Computed values

| Crystal | Space group | System | Functional | Remark | Result | observed |
|---|---|---|---|---|---|---|
| normal spinel MgAl₂O₄ | - | - | HSE06 hybrid DFT | - | formation energy -3.10 eV per atom | formation enthalpy = -2299.1 kJ/mol (298.15 K, oxide melt solution calorimetry) |
| B8 Be6 Mo6 W1 | No. 176 | pH: 7 | a Pourbaix diagram (r2SCAN, with tabulated energies of ions and oxides) | - | driving force to decompose in water at pH 7 and 0 V 2.01 eV per atom; share of its atoms other than O and H that dissolve or leave as gas at pH 7 and 0 V 29 %; volume of the solids with oxygen that it turns into at pH 7 and 0 V, over its own 2.4 | - |
| AsTeS2 | P1 | - | G₀W₀@r2SCAN (with r2SCAN's spin-orbit coupling added) | - | calculated least direct gap by G0W0 with spin-orbit coupling 1.87 eV; calculated excess of the least direct gap over the band gap by G0W0 with spin-orbit coupling 0.08 eV | - |
| La3 Ni1 | No. 62 | - | r2SCAN meta-GGA | - | density 6.47 g/cm³; energy above competing phases 0 meV/atom; cohesive energy 4.28 eV/atom; states at Fermi level 1.08 per eV per atom | - |
| Ca6 O8 Ru1 | No. 225 | - | r2SCAN meta-GGA | - | bulk modulus 113 GPa | - |
| Bi1 O6 Ra1 Te1 Tl1 | No. 216 | - | r2SCAN+rVV10 | - | formation energy -1.65 eV per atom | - |
| B1 Cu2 Ga1 Te4 | No. 121 | - | HSE06 with spin-orbit coupling | - | excess of the least direct gap over the band gap by HSE06 with spin-orbit coupling 0.05 eV; narrowing of HSE06's band gap by spin-orbit coupling 0.23 eV | - |
| Cl4 H2 K6 O12 Pd1 Pt1 S4 | No. 1 | - | an optimally tuned hybrid (PBE-based) | - | tuned share of exact exchange at short range 31.5 %; spread of the Wannier function that it's tuned on 2.31 Å² | - |
| Be3 Mg1 Te6 Zn2 | No. 5 | - | r2SCAN+rVV10 | - | bulk modulus 54 GPa | - |
| Be5 O4 Te1 | No. 20 | - | r2SCAN meta-GGA | - | density 3.67 g/cm³; energy above competing phases 244 meV/atom; cohesive energy 5.49 eV/atom; states at Fermi level 0.06 per eV per atom | - |
| Co3 Zn4 | No. 164 | - | r2SCAN meta-GGA | the magnetic order is undecided | net magnetic moment 0.00 μB per atom | - |
| RbSr5Cr8P8 | Amm2 | - | r2SCAN+rVV10 | - | formation energy -0.75 eV per atom | - |
| Ca2 O3 Sr1 | No. 164 | - | HSE06 hybrid DFT | - | calculated least direct gap 5.31 eV; calculated band gap with spin-orbit coupling 4.99 eV | - |
| Zn30SiTe29 | P1 | - | r2SCAN meta-GGA | - | density 5.56 g/cm³; cohesive energy 2.42 eV/atom; states at Fermi level 0.103 per eV per atom | - |
| Cd3 O5 Si1 | No. 160 | - | HSE06 hybrid DFT | - | calculated band gap 1.67 eV | - |
| Zn3 Zr1(111) slab | No. 221 | - | r2SCAN meta-GGA | - | work function 3.53 eV | - |
| Cd7 Cu1 Ga1 Mg23 O32 | No. 8 | - | r2SCANh | - | calculated band gap 1.69 eV | - |
| Ti3CN | P3m1 | - | r2SCAN meta-GGA | - | density 4.83 g/cm³; energy above competing phases 91 meV/atom; cohesive energy 6.52 eV/atom; states at Fermi level 0.43 per eV per atom | - |
| F5 Mo1 O1 Te2 | No. 2 | - | r2SCAN+rVV10 | - | net magnetic moment 0.00 μB per atom | - |
| Gd4 Ir1 Te3 | No. 166 | - | r2SCAN+rVV10 | - | shear modulus 34 GPa; Young's modulus 87 GPa | - |
| La₃Al₅O₁₂ garnet | - | vacant oxygen site | r2SCAN, against HSE06's band edges | - | O vacancy's donor level below the conduction-band bottom 1.42 eV; defect's deepest level, from the nearer band edge 1.81 eV | - |
| B1 Be4 Cl3 F8 | No. 38 | - | r2SCAN meta-GGA | - | calculated band gap 5.13 eV | - |
| Ca3 Cd1 S1 Se3 | No. 221 | - | r2SCAN+rVV10 | - | calculated band gap 0.18 eV | - |
| antifluorite Sr₂Si | - | - | HSE06 hybrid DFT | - | volume 37.0 Å³ per atom | Sr2Si (Pnma): volume = 33.35 Å³/atom (diffraction) |